DFT results

- (11-20)-oriented rhombohedral Al1 C1 Si1 Ta1 surface (R3m, no. 160), 6.1 Å film: revPBE density of states within about 0.2 eV of the Fermi level 0.415 states/eV per atom
- orthorhombic C2 Hf3 N4 Zr3 (Amm2, no. 38): PBE energy of mixing from Zr3CN2 and Hf3CN2 in the I4/mmm structure 1.189 meV/atom
- rhombohedral Bi1 Li2 Nb1 O6 (R3, no. 146): revPBE calculated band gap 1.17 eV
- rhombohedral Li2 Nb1 O6 Ta1 (R3, no. 146): PBEsol static dielectric constant 20.6
- hexagonal Al1 C2 Cd1 Zr4 (P-6m2, no. 187), Ga atom occupying an Al lattice site (GaAl), under -0.75% of biaxial strain in the (0001) plane, 1 in 4: PBE substitution energy -0.26 eV
- Fe2CoNi2 (I4mm): PBEsol lattice constant a 2.457 Å, lattice constant c 17.77 Å, density 8.916 g/cm³, mean distance to the nearest neighbour 2.452 Å, shortest distance between two atoms 2.445 Å
- tetragonal Cu1 O2 Sn1 (P4mm, no. 99), two-dimensional (2D) nanosheet, 3 layers: LDA (remark: doubtful) work function 5.48 eV
- (100)-oriented tetragonal As1 Ga3 P2 surface (I-4m2, no. 119), 7.8 Å film: PBEsol calculated band gap 0.99 eV
- N4 Si3, (0001) slab, about 7 Å thick, with Sb for the outermost N: r2SCAN+rVV10 calculated smallest direct gap 1.765 eV
- monoclinic Hf1 O8 Ti1 Zr2 (Pm, no. 6), Bi atom occupying a Ti lattice site (BiTi), 1 in 4: r²SCAN largest spin moment on one atom 0.195 μB
- (100)-oriented orthorhombic Cu2 Mg2 Sb1 Sn1 surface (Pmn2_1, no. 31), 8.7 Å film: r2SCAN+D3(BJ) density of states within about 0.2 eV of the Fermi level 0.361 states/eV per atom
- (001)-oriented η-AuSn4 surface (Ccce, no. 68), 6.5 Å film: r²SCAN work function 4.15 eV
- monoclinic Mg1 O3 Si1 (C2/m, no. 12), neutral missing Mg atom (VMg), 30-atom cell: PBEsol mean outward shift of the defect site's first shell of neighbours 0.015 Å, largest shift of a host atom 0.222 Å
- (100)-oriented tetragonal Cd1 Ga2 Pd1 Sr1 surface (P4/nmm, no. 129), 4.4 Å film: PET-OMat-S (machine-learned potential) surface energy 0.63 J/m2
- trigonal Se1 Te1 V1 (P-3m1, no. 164): r²SCAN calculated band gap 0.00 eV
- CsInSe3 (P21/c), (010) surface, 11.8 Å film: LDA (remark: doubtful: it includes the strain energy of another functional's geometry) surface energy 0.18 J/m2
- tetragonal Al1 Co2 In3 Ni2 (I4mm, no. 107): PET-OMat-S (machine-learned potential) bulk modulus 127 GPa
- MoWSe3Te, sheet: PBE (remark: doubtful: it includes the strain energy of another functional's geometry) energy of mixing from W2Se3Te and Mo2Se3Te as such sheets 0.400 meV/atom
- monoclinic Cd2 Mg3 Te6 Zn1 (Cm, no. 8): r²SCAN volume 33.3 Å³/atom
- monoclinic K1 O6 Sn1 Ti1 Zr1 (Cm, no. 8): MACE-MPA-0 (machine-learned potential) bulk modulus 45 GPa
- (111)-oriented fcc Ni surface, 8.1 Å film: WC work function 5.23 eV [observed: work function 5.27 eV ((111) face, ultraviolet photoemission)]
- RuPd2NiGe2 (P-4m2), (001) surface, 13.0 Å film: PBE work function 4.65 eV
- tetragonal F4 Mg1 Zn1 (I4_1md, no. 109): PBEsol shear modulus (Hill average) 42.39 GPa, Young's modulus (Hill average) 112.0 GPa, highest zone-centre vibration of the computed cell 506.7 cm⁻¹, energy of mixing from MgF2 and ZnF2 in the P42/mnm structure 1.380 meV/atom, Poisson's ratio (Hill average) 0.321, longitudinal speed of sound in a polycrystal 6.293 km/s
- (100)-oriented tetragonal Ge1 Mo1 Si1 surface (I4mm, no. 107), 8.2 Å film: PBE density of states within about 0.2 eV of the Fermi level 0.666 states/eV per atom
- TaNbW2SeS7 (Pm): r2SCAN+D3(BJ) mean distance from Se to its 3 nearest neighbours 2.539 Å, mean distance from S to its 3 nearest neighbours 2.439 Å
- BC8 Ge, substitutional As (AsGe), 1 in 32: optB86b-vdW (remark: doubtful: it includes the strain energy of another functional's geometry) substitution energy 0.21 eV
- S2 W1, two-dimensional (2D) nanosheet: PBE electron affinity 3.75 eV
- monoclinic Ge1 N8 Si5 (Pm, no. 6): r²SCAN lattice constant a 7.660 Å, lattice constant b 2.934 Å, lattice constant c 7.684 Å
- monoclinic Hf1 N6 Ti4 Zr1 (C2/m, no. 12): r2SCAN+SOC density of states within about 0.4 eV of the Fermi level 0.376 states/eV per atom
- (110)-oriented B2 IrAl surface, 8.5 Å film: SevenNet-0 (machine-learned potential) surface energy 1.75 J/m2
- trigonal Ni1 Pt1 Si1 (P31m, no. 157): PBEsol lattice constant a 6.439 Å, lattice constant c 3.232 Å
- Mg2SnGeO6 (R3), Sb substituting for Sn, 1 in 4: PBE substitution energy 1.51 eV